rhombohedral potassium niobate (space group No. 160), +2.25% shear, axes [11-20] and [1-100] by optPBE-vdW => theoretical Eg^dir 3.174 eV
Sn2H2Cl4 (space group P21/c), +2% biaxial strain in the (001) plane, other dimensions held by vdW-DF3-opt1 => theoretical Eg^dir 3.175 eV
ordered K0.75Na0.25NbO3 (space group No. 229), biaxial ε∥ = -2.4%, (111) plane by HSE => theoretical Eg^dir 2.892 eV
RbAlP (space group No. 12), under uniaxial strain of -1.6% in the [010] direction by TASK => theoretical Eg^dir 2.081 eV
ordered PbS0.4Se0.4Te0.2 (space group No. 12) by r²SCAN => theoretical Eg^dir 0.653 eV
BaBiSe2F (space group P4/nmm), +1% uniaxial strain along [110] by evGW0@r2SCAN => theoretical Eg^dir 0.760 eV
AlNbO4 (space group P2/c) by GW (G₀W₀@r2SCAN) => theoretical Eg^dir 5.127 eV
chalcopyrite cadmium silicon arsenide (space group No. 122), biaxially strained by -2.25% in the (100) plane, cell otherwise fixed by r²SCAN => theoretical Eg^dir 1.311 eV; vs experiment: unstrained CdSiAs2 (I-42d): band gap = 1.55 eV
ZrO2 (space group Pca21), -3% biaxial strain in the (010) plane by MS1 => theoretical Eg^dir 4.685 eV; vs experiment: unstrained ZrO2 (monoclinic, P21/c): smallest direct gap = 5.3 eV (electron energy loss spectroscopy)
HgSb2SeSCl2 (space group No. 8) by HSE => theoretical Eg^dir 1.927 eV
cadmium oxide (space group No. 225), ε = -4.5% along [001], all other strain components zero by r²SCAN (remark: doubtful: the gap is so narrow that the bands may be crossed or inverted) => theoretical Eg^dir 1.719 eV; vs experiment: unstrained CdO (rocksalt, Fm-3m): smallest direct gap = 2.3 eV (optical band gap)
Pb4ZnS4Se (space group R3m) by r²SCAN => theoretical Eg^dir 1.499 eV
NaAlW2O8 (space group P-3m1) by DD-r2SCANH => theoretical Eg^dir 8.016 eV, median optical transition energy 12.10 eV
Pb3MoO6 (space group No. 12) by TM => theoretical Eg^dir 0.992 eV
NaCdI3 (space group No. 148) by GGA-PBEsol => theoretical Eg^dir 2.427 eV
C8H9FN2O3 (space group No. 2) by rVV10 => theoretical Eg^dir 3.057 eV
BeCP2 (space group No. 122) by evGW0@PBEsol => theoretical Eg^dir 1.780 eV
Sn3PbTe4 (space group No. 221), pressure: 3 GPa by M08-HX => theoretical Eg^dir 2.469 eV
Y4SiO8 (space group No. 12) by r²SCAN => theoretical Eg^dir 4.185 eV
AuRhSe2 (space group P63/mmc), +2.25% shear strain between [0001] and [11-20] by HSE => theoretical Eg^dir 1.653 eV, E_strained − E_unstrained 0.540 meV atom⁻¹, shear stress τ 0.340 GPa
BaBi2S4 (space group No. 63), with the lattice vectors of SrBi2S4 by r²SCAN => theoretical Eg^dir 1.211 eV
Cs4Au2AsP (space group Amm2), -1.6% uniaxial strain along [100] by r²SCAN => theoretical Eg^dir 1.130 eV
AgS2TaO7 (space group Cmcm), +0.8% biaxial strain in the (100) plane by r2SCAN+D3(BJ) => theoretical Eg^dir 2.578 eV
ordered Cs1.5K1.5H2F (space group No. 5) by HSE => theoretical Eg^dir 4.063 eV